Simulation summary

LDA run on h-BN [P63/mmc], -1% uniaxial strain along [1-100] finished: calculated minimum direct energy gap = 3.426 eV; vs lab value: BN (hexagonal (h-BN), P63/mmc): smallest direct gap = 6.45 eV (film, doped, 300 K, photocurrent excitation spectroscopy)
PBE run on FeNi [R-3m] finished: density of states within about 0.2 eV of the Fermi energy = 0.890 states/eV per atom, average band velocity magnitude at EF = 3.509 10⁵ m/s, spin polarization near the Fermi level = -49.00 %, largest on-site spin moment = 2.457 Bohr magnetons; vs lab value: Fe0.5Ni0.5 (alloy, Fm-3m): ordered moment = 2.6 μB (for Fe, neutron diffraction and magnetometry)
GFN1-xTB (tight binding) run on AlGa5N6 [P3m1] finished: average volume per atom = 12.9 Å³/atom
PBEsol run on Hf2O8SiSn [I-4m2] finished: stiffness matrix element C44 = 53.29 GPa, Poisson's ratio (Hill) = 0.352, longitudinal sound velocity vl (polycrystalline) = 6.387 km/s, S-wave velocity of the polycrystalline material = 3.051 km/s, elastic Debye temperature θD = 447.2 K
r²SCAN run on FFe4O5Rb [C2/m] finished: magnetic moment = 0.00 Bohr magnetons per atom
PBEsol run on PbSeSnTe [P4/mmm], (001) biaxial strain, ε = -3% finished: average volume per atom = 28.4 Å³/atom
r²SCAN run on BeGeCTe [I212121], -0.8% uniaxial strain along [100] finished: a = 4.916 Å, cell parameter along the b axis = 5.030 Å, unit cell dimension c = 10.88 Å, D_calc = 5.463 g cm⁻³, average nearest-neighbor distance ⟨dNN⟩ = 2.088 Å, smallest first-neighbour distance of tellurium = 2.538 Å
r²SCAN run on Li3Na3Sb2 [P3m1], in the unit cell of Na3Li3As2 finished: hole effective mass (harmonic mean over directions) = 0.480 m_0